DFT results

TiNbN (P3m1)
functional: PET-OMat-S (machine-learned potential)
lowest optical phonon at the zone centre (negative if imaginary): 162.1 cm⁻¹

LiNa7Se4 (P-43m)
functional: GGA-PBEsol
shear modulus (Hill average): 14.59 GPa
Young's modulus (Hill average): 36.92 GPa
highest zone-centre vibration of the computed cell: 260.9 cm⁻¹
energy of mixing from Li2Se and Na2Se in the Fm-3m structure: 19.57 meV/atom
Poisson's ratio (Hill average): 0.265
longitudinal speed of sound in a polycrystal: 4.127 km/s

AlRu2Ta3 (P4/mmm)
functional: GGA-PBEsol
resistivity at 300 K: 47 μΩ cm

silver tantalate (AgTaO3) (R-3c)
functional: GGA-PBEsol
volume: 12 Å³/atom
measured: AgTaO3 (R3c): volume 12.10 Å³/atom (diffraction)